First-principles data

[PW91] Cu2SnS3 (Cc), -2% (001) biaxial strain: V/N = 20 A^3/atom; vs observed: unstrained Cu2SnS3 (Cc): volume = 20.06 Å³/atom (293 K, diffraction)
[PBE] Cu3Au-type PdCu3: V/N = 13 A^3/atom; vs observed: volume = 12.56 Å³/atom (diffraction)
[GFN1-xTB (tight binding)] Ge4Si (C2/m), +0.8% (100) biaxial strain: energy relative to the unstrained structure = 1.263 meV atom⁻¹, mean biaxial stress (tension positive) = 1.051 GPa
[rigid-ion Morse (force field)] BaSrTi2O6 (Cm), +1.6% (010) biaxial strain (remark: doubtful): energy relative to the unstrained structure = 6.719 meV atom⁻¹, mean biaxial stress (tension positive) = 5.266 GPa